In the lab, unstrained CO2 (Pa-3) shows a volume of 14.82 Å³/atom (150 K, diffraction). Calculations on CO2 phase III ((010) biaxial strain, ε = +0.75%) with r2SCAN+D4 yield a volume per atom of 14.1 Å³/atom.

Calculations on C4H24Cl2N8NiO8Te4 (space group P-1) with rVV10 yield a volume per atom of 11.0 Å³/atom.

With GGA-PBEsol, we obtain for KZrCl3 (space group P6_3/mmc) a volume per atom of 25.4 Å³/atom.

With r²SCAN, we obtain for CdGe4Se5 (space group I4/mmm) a volume per atom of 22.4 Å³/atom.

Calculations on IrCo4Ni3 (space group C2/m) with SevenNet-l3i5 (machine-learned potential) yield a volume per atom of 11.2 Å³/atom.

Calculations on WMoRuNi (space group Pmm2) (ε_[010] = +0.8%, uniaxial) with GGA-PBEsol yield a volume per atom of 13.8 Å³/atom.

In the lab, C12H14MnN4O14 (P-1) at ambient pressure shows a volume of 9.99 Å³/atom (297 K, diffraction). With r2SCAN+rVV10, we obtain for C12H14MnN4O14 (space group P-1) (under 0.5 GPa pressure) a volume per atom of 9.0 Å³/atom.

With PBEsol+D3(BJ), we obtain for NaCdCO3F (space group P-6m2) a volume per atom of 12.9 Å³/atom.

Experimentally, LiSb3O8 (P21/c) has a volume of 11.20 Å³/atom (diffraction). With r²SCAN, we obtain for LiSb3O8 (space group C2/m) a volume per atom of 13.1 Å³/atom.

Experiment gives unstrained YVO4 (I41/amd) a volume of 13.28 Å³/atom (diffraction). Calculations on scheelite-type YVO4 ((100) biaxial strain, ε = -1.2%) with PET-OMat-S (machine-learned potential) yield a volume per atom of 12.0 Å³/atom.

With HSE, we obtain for InAg2Sn4 (space group C2/m) a volume per atom of 25.2 Å³/atom.

Calculations on ScV2 (space group P6/mmm) (+2% biaxial strain in the (0001) plane) with DFT-LDA yield a volume per atom of 15.7 Å³/atom.

With r²SCAN, we obtain for SrTlB2O6 (space group R-3) a volume per atom of 13.1 Å³/atom.

Calculations on Zr2Co2Li (space group Immm) (ε_[010] = -3%, uniaxial) with MS2 yield a volume per atom of 15.1 Å³/atom.

Calculations on Ir2P3N (space group P2_1) with SG4 yield a volume per atom of 13.6 Å³/atom.

Calculations on PtTaSe4 (space group C2/m) with r2SCAN+rVV10 yield a volume per atom of 22.9 Å³/atom.

In experiments on CoSe2 (Pa-3) at ambient pressure, the volume is 16.76 Å³/atom (diffraction). With r²SCAN, we obtain for CoSe2 (space group C2/m) (under 6 GPa pressure) a volume per atom of 16.2 Å³/atom.

Calculations on AgAuSn (space group F-43m) with r²SCAN yield a volume per atom of 22.4 Å³/atom.

Calculations on CeCoNiAs2 (space group P4/nmm) with GGA-PBEsol yield a volume per atom of 15.6 Å³/atom.

Calculations on Ga3B3As4Bi2 (space group P3m1) (ε_[11-20] = +1.5%, uniaxial) with r²SCAN yield a volume per atom of 20.8 Å³/atom.

Calculations on Pb2ZnS2Se (space group Cmc2_1) ((001) biaxial strain, ε = -1.5%) with GGA-PBEsol yield a volume per atom of 27.4 Å³/atom.

Calculations on LaY3As4 (space group Cmmm) with PET-OMat-S (machine-learned potential) yield a volume per atom of 26.0 Å³/atom.

Calculations on CdPb3S3Se (space group R3m) with GGA-PBEsol yield a volume per atom of 24.7 Å³/atom.

Measurements on Au3Cu (Pm-3m) find a volume of 15.76 Å³/atom (diffraction). Calculations on Au3Cu (space group I4/mmm) with r²SCAN yield a volume per atom of 16.2 Å³/atom.